First-principles data

r²SCAN predicts that rhombohedral Sc3Y2Al2N7 [No. 160] has a CBM effective mass of 0.31 mₑ. r2SCAN+rVV10 gives orthorhombic V4Co [No. 69] (P = 12 GPa) a volume of 11.8 Å^3/atom. HSE06+D3(BJ) predicts that C4H4I2HgN2 [C2/c] has a ΔHf of -0.07 eV/atom. GGA-PBEsol predicts that MnPt5Ga4 [P4/mmm] has a ΔHf of -0.49 eV/atom. Experiment gives unstrained LaVO4 (P21/c) a volume of 13.91 Å³/atom (diffraction). SevenNet-l3i5 (machine-learned potential) predicts that tetragonal LaVO4 [No. 141] (uniaxial [100] strain of +2%) has a volume of 15.8 Å^3/atom. HSE predicts that Li2AgF3 [P-3m1] (at 3 GPa) has a computed Eg of 3.95 eV. r²SCAN predicts that orthorhombic HfTiV2N4 [No. 25] (uniaxial [001] strain of +0.8%) has a volume of 9.8 Å^3/atom. LAK gives C15 ZrCr2 (under biaxial strain of +3% in the (111) plane) a DOS within ~0.2 eV of EF of 0.581 states/eV per atom.